First-principles data

At the HSE06 hybrid DFT level, a (110)-oriented film of AgBSe₂ (film thickness ~8 Å, plane indexed on the ordered lattice) shows an ionization energy of 5.93 eV. According to DFT-LDA, rhombohedral BaSrTi₂O₆ (R3m) has a volume of 11.9 Å³/atom. According to PET-MAD-S 1.6 (machine-learned potential), hexagonal Mg₃Lu₃Ir₂Au (P6̄2m) has a volume of 19.9 Å³/atom. According to r2SCAN meta-GGA, InGa2AsSb2 (Pm) has a lattice constant a of 7.509 Å, a lattice constant b of 4.330 Å and a lattice constant c of 10.61 Å. According to r2SCAN meta-GGA, monoclinic MoRuGe₄ (010) (P2₁/m) (7.0 Å thick layer) has a mean distance to the nearest neighbour of 2.511 Å, a distance between the film's outermost nuclei of 5.586 Å and a shortest distance between two atoms of 2.403 Å. According to HSE12, orthorhombic YScGe₂ (010) (Pmc2₁) (5.6 Å thick layer) has a density of states within about 0.2 eV of the Fermi level of 0.623 states/eV per atom. At the r2SCAN meta-GGA level, Cu substituting for Ge in MnGaGe (P4/nmm) (1 in 8) (remark: doubtful) shows a net spin moment of the cell of 26.18 μB. According to GGA-PBEsol, orthorhombic BaIrP (Cmce) has an energy of formation of -0.97 eV/atom. According to GGA-PBEsol, trigonal RbMgSbBr₆ (112̄0) (P312) (3.5 Å thick layer) (remark: doubtful: the cell's symmetry or starting geometry may have kept it from a lower structure) has a surface energy of 0.17 J/m2. At the HSE06 hybrid DFT level, tetragonal V₈N (100) (P4₂/mnm) (17.2 Å thick layer) shows a density of states within about 0.2 eV of the Fermi level of 0.691 states/eV per atom. According to DFT-LDA, tetragonal TaNb₂Si₂ (100) (P4/mbm) (13.4 Å thick layer) has a work function of 4.52 eV. At the GGA-PBEsol level, orthorhombic LiMgCu₁₂Al₂ (Imm2) shows a density of states within about 0.4 eV of the Fermi level of 0.277 states/eV per atom and an energy of mixing from MgCu6Al and LiCu6Al in the P-6m2 structure of 0.250 meV/atom. According to r2SCAN meta-GGA, monoclinic Li₂CdSiTe₃Se (Cm) (remark: doubtful) has a hole mass (harmonic mean over directions) of 0.798 m_e. According to r2SCAN meta-GGA, a neutral Te vacancy (V_Te) (3-fold site) in monoclinic Cs₂CaCd₂Te₄ (C2/m) (relative to the pure elements, supercell of 36 atoms) has a defect formation energy of 2.50 eV. According to HSE06 hybrid DFT, tetragonal In₂GeTe (110) (I4̄2d) (9.0 Å thick layer) has an electron affinity of 3.63 eV. At the r2SCAN meta-GGA level, rhombohedral Y₄Zn₃Al (101̄0) (R3̄m) (4.3 Å thick layer) shows a density of states within about 0.2 eV of the Fermi level of 1.055 states/eV per atom. At the r2SCAN meta-GGA level, Lu substituting for Y in MgYAu4Zn2 (R-3m) (1 in 4) shows a substitution energy of 0.21 eV. At the PBEsol+SOC level, a W dopant on a Si site (W_Si) in ilmenite-type ZnSiO₃ (sublattice concentration 1/8) shows a net spin moment of the cell of 1.94 μB, a largest spin moment on one atom of 1.391 μB and a largest orbital moment on one atom, in size of 0.641 μB. At the HSE06 hybrid DFT level, the (010) surface of Ta3W2Mo2 (P-1) (11.9 Å film) shows a calculated band gap of 0.00 eV. According to MS-B86bl, a Ta dopant on a W site (Ta_W) (next to 6 Ti and 8 W) in rhombohedral Ti₂W₅ (R3̄m) (x_Ta = 20%) has a density of states within about 0.4 eV of the Fermi level of 0.975 states/eV per atom. At the GGA-PBEsol level, a (010)-oriented film of ScBiS₂ (~7 Å thick ({11-20} of the parent hexagonal lattice), outermost Sc replaced by La) (remark: doubtful: the cells may differ in a second way, such as a distortion that only some of them made, so their differences needn't come from the stated change) shows an electron affinity of 2.94 eV. According to PBE0@PBE, a nanosheet of 1T-HfSe₂ (P3̄m1) (4 layers thick) has a calculated band gap of 1.97 eV. In the lab, bulk HfSe2 (1T octahedral layered, P-3m1) shows a band gap of 1.13 eV. According to r2SCAN meta-GGA, the (10-10) surface of TlCoCl3 (P63/mmc) (17.6 Å film) (remark: doubtful: the reference from which the result counts may be unsound) has a surface energy of 0.01 J/m2. According to HSE06 hybrid DFT, the (100) surface of Ca2CdBi2 (Cmc21) (4.7 Å film) has an ionization energy of 4.58 eV.